r²SCANh predicts that PdP2O6 (Pmna) (+1.5% uniaxial strain along [100]) has a calculated bandgap of 3.27 eV. GFN1-xTB (tight binding) gives rock-salt InAs (remark: without LO-TO splitting) a highest Γ-point phonon frequency of 208 cm^-1. Experimentally, InAs (F-43m) has a highest zone-centre phonon of 215 cm⁻¹ (polycrystal, far-infrared reflectivity). HSE06 predicts that ScZrW4 (F-43m) has a volume of 18.3 Å^3/atom. AM05 gives cubic YBa$_3$ (Fm-3m) a volume of 49.0 Å^3/atom. optB88-vdW predicts that orthorhombic NbKO$_3$ (Amm2) ((010) in-plane biaxial strain of +1.6%) has a calculated bandgap of 1.98 eV. BEEF-vdW predicts that tetragonal TiCaLi$_2$O$_4$ (I-42m) has a lowest zone-centre optic mode frequency (negative when imaginary) of 172.0 cm^-1. PET-MAD-S 1.6 (machine-learned potential) gives monoclinic In$_2$TlKF$_4$ (Pm) an E$_f$ of -2.14 eV per atom. r²SCAN gives orthorhombic AlFeMn (Fmm2) (remark: doubtful: it relaxed to a cell whose proportions differ from the given one's by over 8%) a volume of 12.7 Å^3/atom. HSE06 predicts that tetragonal PtTiSr (P4/nmm) has a calculated bandgap of 0.00 eV. r²SCAN+rVV10 predicts that WNi2 (Immm) has an electronic density of states near the Fermi level (within about 0.2 eV) of 0.557 states/eV per atom and a mean carrier speed at the Fermi energy of 4.426 10⁵ m/s. TASK gives rhombohedral TeSeO$_6$ (R-3) (uniaxially strained by +2.4% along [0001]) a calculated smallest direct gap of 1.695 eV. GGA-PBEsol gives InAl4P3As2 (I-4m2) an electron band mass of 0.38 m0.